DFT results

anti-CdI2-type Ta2C ((0001)-plane biaxial strain: +2%, cell clamped out of plane) was studied in PBE, where its near-Fermi-level density of states (DOS, window half-width ≈ 0.2 eV) equals 0.253 states/eV per atom, its mean carrier speed at the Fermi energy equals 4.247 10⁵ m/s, its strain energy E_s equals 20.69 meV per atom and its ⟨σ_∥⟩ (tension positive) equals 11.46 GPa.

Within LDA, TiSnPb2O6 in R3m, no. 160 is found to have a reciprocal of the direction-averaged inverse hole effective mass of 0.701 m0.

In3Y2N5 in R-3m, no. 166 was studied in MACE-MPA-0 (machine-learned potential), where its Hill shear modulus equals 75.36 GPa, its E_Hill equals 191.9 GPa, its elastic stiffness constant C11 equals 272.9 GPa, its elastic stiffness constant C12 equals 98.21 GPa, its elastic stiffness constant C13 equals 71.95 GPa and its elastic stiffness constant C33 equals 245.6 GPa.

CuAlCr4S8 in F-43m was studied in PBE, where its largest local magnetic moment (spin contribution) equals 2.985 Bohr magnetons. In experiments on it, the ordered moment is 2.2 μB (for Cr, 2 K, powder neutron diffraction).